Benchmark for CsPd2Cl5 (Pnma)

### Volume
| source | value | notes |
|---|---|---|
| r2SCAN+rVV10 | 26.61 Å³/atom | calculated |
| experiment | 27.29 Å³/atom | diffraction |